Computed values

Formula	Symmetry	Case	Theory	Remark	Volume [Å³ per atom]	experimental value
WZ InP	-	-	DFT (r2SCAN)	-	25.7	InP (F-43m): volume 25.27 Å³/atom (diffraction)
2H-SnS$_2$	-	uniaxial [11$\bar{2}$0] strain of -1%	PBE+D3(BJ)	-	22.5	-
NbMoN2	P-3m1	-0.8% biaxial strain in the (0001) plane	DFT (PBE)	-	10.3	-
rhombohedral Pb$_2$SSe	#166	-	DFT (PBE)	-	28.5	-
hexagonal Zn$_5$Ag$_5$Sr$_2$	#183	+1.5% biaxial strain parallel to (0001)	DFT (PBE)	-	21.1	-
tetragonal TiPbLi$_2$O$_4$	#119	under an applied pressure of 2 GPa	DFT (PBE)	-	12.5	-
monoclinic CuP$_2$	#14	uniaxial [010] strain of +1.6%	DFT (PBEsol)	-	15.7	unstrained CuP2 (P21/c): volume 16.14 Å³/atom (diffraction)
hexagonal K$_3$Sb	-	-1% biaxial strain parallel to (0001)	SevenNet-l3i5 (machine-learned potential)	-	43.2	unstrained K3Sb (P63/mmc): volume 42.02 Å³/atom (diffraction)
NbMoCSi	P3m1	P3m1 order with 57% unlike pairs	SevenNet-0 (machine-learned potential)	-	13.5	-
calcite-type NaNO$_3$	-	uniaxial [11$\bar{2}$0] strain of +1%	DFT (PBEsol)	-	12.4	unstrained NaNO3 (R-3c): volume 12.69 Å³/atom (diffraction)
tetragonal Ti$_8$N$_5$	#115	+1.5% biaxial strain parallel to (100)	GFN1-xTB (tight binding)	-	11.4	-
trigonal VZrN$_2$	#164	-	WC	doubtful	10.5	-
tetragonal Ti$_3$ZrO$_8$	#115	uniaxial [110] strain of -0.75%	rigid-ion Morse (force field)	-	12.2	-
TaNiAl2	I4/mmm	at 3 GPa	optB88-vdW	-	14.7	-
hexagonal MoWS$_4$	#187	uniaxial [0001] strain of +1.5%	PET-OMAD-S+D3(BJ) (machine-learned potential)	-	16.6	-
rhombohedral InScN$_2$	#166	-	PET-MAD-S 1.6 (machine-learned potential)	-	11.9	-
orthorhombic InB$_2$Sb$_3$	#42	-	rev-vdW-DF2	-	21.8	-
orthorhombic VCoSe$_4$	#65	under an applied pressure of 2.5 GPa	DFT-LDA	-	17.7	-
tetragonal AlInP$_2$	#115	-	DFT (PBE)	-	23.4	-
rhombohedral In$_3$ScO$_6$	#146	-	DFT (PBE)	-	12.9	-
cotunnite-type BaI$_2$	-	-	MACE-MPA-0+D3(BJ) (machine-learned potential)	-	41.6	volume 42.18 Å³/atom (diffraction)
monoclinic Al$_2$Ga$_2$InYP$_6$	#8	-	DFT (PBEsol)	-	22.6	-
monoclinic Zn$_4$CdMg$_3$S$_8$	#6	-	DFT (PBE)	-	22.0	-
tetragonal RuTiSr$_2$O$_6$	#123	under an applied pressure of 4.5 GPa	DFT (PBEsol)	doubtful	11.6	-
B2 IrAl	Pm-3m	-	DFT (PBE)	-	13.6	-
hexagonal HgLi	#187	-	PET-OMat-S (machine-learned potential)	-	20.6	HgLi (Pm-3m): volume 17.76 Å³/atom (diffraction)
wurtzite ZnSe	-	+1.5% biaxial strain parallel to (0001)	PET-MAD-S 1.6 (machine-learned potential)	-	23.3	unstrained ZnSe (P63mc): volume 22.39 Å³/atom (diffraction)
trigonal Mo$_3$NbS$_4$Se$_4$	#156	-	PBE+D3(BJ)	-	18.7	-
rhombohedral RuTa	#166	-	DFT (r2SCAN)	-	16.2	RuTa (P4/mmm): volume 15.79 Å³/atom (diffraction)
monoclinic Al$_3$CuNi$_2$	#6	-0.75% biaxial strain parallel to (100)	DFT (PBEsol)	-	12.5	-
hexagonal NbC	#186	-	DFT (r2SCAN)	-	14.1	NbC (Fm-3m): volume 11.16 Å³/atom (diffraction)
HfTaV4	R-3m	-	DFT (PBE)	-	15.8	-